Simulation summary

Compound & Symmetry & System & Functional & Calculated energy band gap [eV] & measured \\
\hline
trigonal CoNi$_2$In$_2$ & P3m1 & - & optPBE-vdW & 0.00 & - \\
monoclinic MgAs$_2$O$_6$ & C2/m & on the lattice of MgV2O6 & PBEsol+U & 1.70 & - \\
tetragonal RuCu$_8$ & I4/mmm & at 3 GPa & N12 & 0.00 & - \\
tetragonal ordered MgSe$_{0.2}$Te$_{0.8}$ & I$\bar{4}$m2 & - & PBEsol+SOC & 1.90 & - \\
orthorhombic RbGe$_2$N$_2$I$_3$ & Pmmn & - & HLE17 & 0.00 & - \\
tetragonal Y$_3$ZrSn$_2$ & P$\bar{4}$m2 & on the lattice of Sc3ZrSn2 & DFT-PBEsol & 0.00 & - \\
hexagonal TaRu$_3$ & P6$_3$/mmc & - & HISS & 0.00 & - \\
trigonal ordered Mg$_{0.25}$Zn$_{0.75}$S & P3m1 & on the lattice of MgCd3S4 & DFT (r2SCAN) & 2.07 & Mg0.25Zn0.75S (alloy, P63mc): band gap = 3.95 eV (film, 300 K, optical transmission) \\
2H-GaAs & - & - & hybrid DFT (HSE06) & 1.38 & GaAs (sphalerite, F-43m): band gap = 1.43 eV (at Γ) \\
quartz-type AlAsO$_4$ & - & -0.75% biaxial strain in the (0001) plane & DD-RSH-CAM & 9.41 & - \\
tetragonal Bi$_3$S$_3$O$_2$ & I4/mmm & -1.5% uniaxial strain along [100] & HSE06+D3(BJ) & 0.56 & - \\
Nb6CN2 & P312 & - & hybrid DFT (HSE06) & 0.00 & - \\
rhombohedral ordered In$_{0.4}$Al$_{0.6}$Sb & R3m & - & hybrid DFT (HSE06) & 1.25 & - \\
hexagonal ScCo$_3$B$_2$ & P6/mmm & +3% uniaxial strain along [11-20] & hybrid DFT (HSE06) & 0.00 & - \\
orthorhombic CaLaAu$_4$ & Imm2 & - & optB88-vdW & 0.00 & - \\
Be2Zn3S4Se & I-4m2 & +1.2% shear strain between [100] and [001] & DFT (LDA) & 2.56 & - \\